Calculated properties

According to PBEsol, MgZnGe2O4 (Pm) has a maximum zone-centre phonon frequency ω_max of the modelled cell of 655.1 1/cm and a ΔE_mix vs. Pm MgGeO2 and Pm ZnGeO2 of 15.66 meV/atom.

At the LDA level, a neutral missing indium atom (v_In) in β-indium monoselenide (P63/mmc, #194) (32-site supercell, μ_Se at the Se-rich limit) shows a formation energy E_f of 1.49 eV.

At the PBEsol level, the (100) surface plane of aluminum tantalate (C2/m, #12) (17.4 Å slab) shows a mean nearest-neighbour (NN) spacing of 1.865 Å, a film thickness t from the outermost nuclear positions of 16.02 Å and a shortest interatomic distance of 1.797 Å.

According to PBE, palladium at the platinum position (Pd_Pt) in PtZnSn2 intermetallic (P-3m1, #164) (on 1 of 9 sublattice sites) has an energy of substitution of 0.21 eV.

At the LDA level, gallium phosphide (R-3m, #166) (remark: doubtful: it includes the strain energy of another functional's geometry) shows a formation enthalpy of -0.26 eV atom⁻¹. Experimentally, GaP (F-43m) has a formation enthalpy of -100 kJ/mol (298 K, thermochemical tables).

At the PBE level, a neutral interstitial carbon atom (C_i) in rhombohedral antimony (supercell size: 32 atoms, reference: pure elements) (remark: doubtful: it includes the strain energy of another functional's geometry) shows a formation energy E_f of 4.04 eV.

At the BLYP level, a sheet of WMoTe4 (Cm) (2 layers) (remark: doubtful) shows an EA of 3.46 eV.

At the PET-OMat-S (machine-learned potential) level, the (001) surface plane of C49 zirconium disilicide (5.5 Å slab) shows a surface energy σ of 1.61 J m-2.

According to CHGNet 0.3.0+D3(BJ) (machine-learned potential), a sheet of 2H-PbI2 (P-3m1) (1 layer) (remark: without LO-TO splitting) has a top zone-centre optical mode of 91 1/cm.

According to PBE, the (001) surface of rock-salt TiN (Fm-3m) (10.5 Å film) has a workfunction of 2.86 eV. In the lab, TiN (Fm-3m) shows a work function of 4.5 eV (approximate value).

According to PBEsol, the (110) surface of chalcopyrite AgInS2 (I-42d) (8.2 Å film) has an ionization energy of 5.84 eV.

According to PBE+D3(BJ), Hf3Se4Te2 (P-3m1, #164) has a density of states within about 0.4 eV of the Fermi energy of 0.200 states/eV per atom.